VCr3Fe5 (Imm2)
functional: r²SCAN
remark: doubtful
V/N: 12 Å^3/atom

Cr-Mn compound CrMn$_5$ (Amm2, orthorhombic)
functional: GGA-PBEsol
V/N: 10 Å^3/atom

LuY$_3$S$_3$O$_4$ (Amm2, orthorhombic)
functional: MACE-MPA-0 (machine-learned potential)
V/N: 17 Å^3/atom

Ru-Rh-Ni-Al compound Ru$_2$RhNi$_2$Al$_5$ (P4mm, tetragonal)
functional: r²SCAN
V/N: 13 Å^3/atom

Sc-Pd-Bi compound ScPd$_6$Bi (P4/mmm, tetragonal)
functional: SOGGA
V/N: 16 Å^3/atom

Cs$_2$TeCl$_4$Br$_2$ (I4/mmm, tetragonal)
functional: r2SCAN+D4
V/N: 34 Å^3/atom

AgBC$_4$P$_2$N$_2$ (Cmm2, orthorhombic)
functional: GGA-PBEsol
V/N: 22 Å^3/atom

TaPt2 (Cmcm)
functional: GGA-PBEsol
V/N: 16 Å^3/atom
experiment: volume = 15.90 Å³/atom (diffraction)